- FeCoO2 (iron cobalt oxide) (space group P3m1, #156), +1.5% [0001] uniaxial strain, lateral dimensions fixed: DFT (PBEsol) (remark: doubtful) uniaxial stress (tension positive) 3.031 GPa
- Ce2RuAlO6 (space group P4/mmm): DFT (PBEsol) mean atomic volume 11.1 A^3/atom
- In2GaAlO6 (indium gallium aluminum oxide) (space group R3, #146), at p = 5 GPa: MACE-MPA-0+D3(BJ) (machine-learned potential) mean atomic volume 10.5 A^3/atom
- TaNbO5 (tantalum niobium oxide) (space group P2/m, #10), under +2.25% shear between [001] and [010]: HSE06@PBE (remark: doubtful: the cells may differ in a second way, such as a distortion that only some of them made, so their differences needn't come from the stated change) calculated band gap Eg 3.84 eV
- Pb2MnS3 (space group C2/m), +0.8% biaxial strain in the (100) plane: MACE-MPA-0 (machine-learned potential) mean atomic volume 23.7 A^3/atom
- Ag2CuSn (space group Pmm2): DFT (PBEsol) E_f 0.01 eV per atom
- YNbO4 (space group P-4m2): DFT (PBEsol) mean atomic volume 11.3 A^3/atom; vs experiment: YNbO4 (C2/c): volume = 12.22 Å³/atom (diffraction)
- Pb2InVO6 (lead indium vanadium oxide) (space group P4/mmm, #123): PET-OMAD-S (machine-learned potential) mean atomic volume 12.9 A^3/atom
- VPt2Si3 (space group Pmc21), -1.2% biaxial strain in the (001) plane: r2SCAN meta-GGA longest Si–X distance (X = first-shell neighbor) 2.914 Å, strain perpendicular to the (001) plane 0.791 %
- Ti3VO8 (titanium vanadium oxide) (space group P-4m2, #115), under uniaxial strain of -3% in the [001] direction: DFT-LDA (remark: doubtful: the average over energy may be far from the value at the Fermi level itself, and can even change the other way) electronic DOS in a window of about ±0.4 eV centered on the Fermi energy 0.247 states/eV per atom, spin polarization ratio near the Fermi energy 79.46 %
- ZnCd3Se2Te2 (space group P3m1): DFT (PBE) (remark: without LO-TO splitting) highest optical phonon frequency at Γ 182 1/cm
- Mn6SnGe (manganese tin germanide) (space group P4/mmm, #123): DFT (PBE) (remark: not the ground state) net spin moment 1.60 μB/atom
- Ru2Co4InAl (space group R-3m), on the lattice of Fe2Co4InAl: DFT (PBE) mean nearest-neighbour (NN) spacing 2.454 Å, average distance from the Ru site to its 14 nearest neighbors 2.698 Å
- RbLiSr2Cl6 (rubidium lithium strontium chloride) (space group P4/mmm, #123), at p = 3 GPa: HSE06 hybrid DFT calculated minimum direct energy gap 5.553 eV
- CdHgZnS3 (cadmium mercury zinc sulfide) (space group P3m1, #156), +1% (0001) biaxial strain: DFT (PBE) strain perpendicular to the (0001) plane -0.740 %
- PdTaNbSe6 (space group Cm): DFT-LDA electronic DOS in a window of about ±0.2 eV centered on the Fermi energy 0.173 states/eV per atom
- Mn2S3O9 (space group P63/m): r2SCAN meta-GGA net spin moment 0.57 μB/atom
- intermetallic Ni3Sn4 (space group C2/m, #12), -1% (100) biaxial strain: DFT-LDA mean atomic volume 16.9 A^3/atom; vs experiment: unstrained Ni3Sn4 (C2/m): volume = 17.86 Å³/atom (diffraction)
- PF5 (space group P63/mmc, #194), under +4.5% shear between [1-100] and [0001]: PBEsol+D3(BJ) strain-induced change in total energy 0.304 meV atom⁻¹, τ_shear 0.165 GPa
- PbCdI4 (lead cadmium iodide) (space group P4/mmm, #123): DFT-LDA mean atomic volume 36.4 A^3/atom
- BaMgHfZrO6 (space group Pmmm): r2SCAN meta-GGA (remark: doubtful: it includes the strain energy of another functional's geometry) E_f -3.24 eV per atom
- intermetallic MnFeCoNi (space group Pmm2, #25), +0.8% (001) biaxial strain: DFT (PBEsol) electronic DOS in a window of about ±0.2 eV centered on the Fermi energy 1.231 states/eV per atom, Fermi velocity averaged over the Fermi surface 2.239 10⁵ m/s, spin polarization ratio near the Fermi energy 31.34 %, largest local magnetic moment (spin contribution) 2.151 μ_B, average in-plane stress (tensile positive) 4.343 GPa
- wurtzite InAs: GFN1-xTB (tight binding) mean atomic volume 28.1 A^3/atom; vs experiment: InAs (F-43m): volume = 27.79 Å³/atom (diffraction)
- ZnTe (space group F-43m): GLLB-SC calculated band gap Eg 1.76 eV; vs experiment: band gap = 2.2 eV (approximate)
- Mg4GeSiO8 (space group P3m1, #156), +0.75% (10-10) biaxial strain: DFT (PBEsol) unit-cell parameter c 4.907 Å, ρ_calc 3.569 g/cm³, mean nearest-neighbour (NN) spacing 1.812 Å, smallest first-neighbour distance of magnesium 2.026 Å, longest Mg–X distance (X = first-shell neighbor) 2.268 Å, strain perpendicular to the (10-10) plane -0.582 %
- RuMoN2 (ruthenium molybdenum nitride) (space group R-3m, #166), at p = 6 GPa: PBE+SOC electronic DOS in a window of about ±0.2 eV centered on the Fermi energy 0.700 states/eV per atom, Fermi velocity averaged over the Fermi surface 4.476 10⁵ m/s
- intermetallic MnPt2Pd9 (space group P-3m1, #164), same cell size and shape as MnPt2Ni9: DFT-LDA largest local magnetic moment (spin contribution) 3.052 μ_B
- MoS2 (molybdenum sulfide), 2D sheet: DFT-LDA calculated minimum direct energy gap 1.858 eV
- In3Ga2P5 (indium gallium phosphide) (space group I-4m2, #119), under uniaxial strain of -1.2% in the [100] direction: PET-MAD-S 1.6 (machine-learned potential) strain-induced change in total energy 1.089 meV atom⁻¹, uniaxial stress (tension positive) -1.252 GPa
- InAlSTe2, 2D sheet: PW91 calculated band gap Eg 0.00 eV
- Sn3Ge3Si2 (space group Pmm2), +1% uniaxial strain along [010]: PBE+D3(BJ) strain-induced change in total energy 0.794 meV atom⁻¹, uniaxial stress (tension positive) 0.937 GPa
- AlB2-type ZrB2 (space group P6/mmm), +3.6% uniaxial strain along [11-20]: r2SCAN meta-GGA electronic DOS in a window of about ±0.2 eV centered on the Fermi energy 0.104 states/eV per atom, strain-induced change in total energy 20.93 meV atom⁻¹, uniaxial stress (tension positive) 17.69 GPa